Calculated properties

formula, space group, functional, heat of formation [eV atom⁻¹], expt.
Ni2SiO4, Fd-3m, LAK, -2.09, "formation enthalpy = -1390 kJ/mol (powder, 298.15 K)"
orthorhombic CaCl2, "Pnnm, orthorhombic", vdW-DF-cx, -2.59, formation enthalpy = -795 kJ/mol (298.15 K)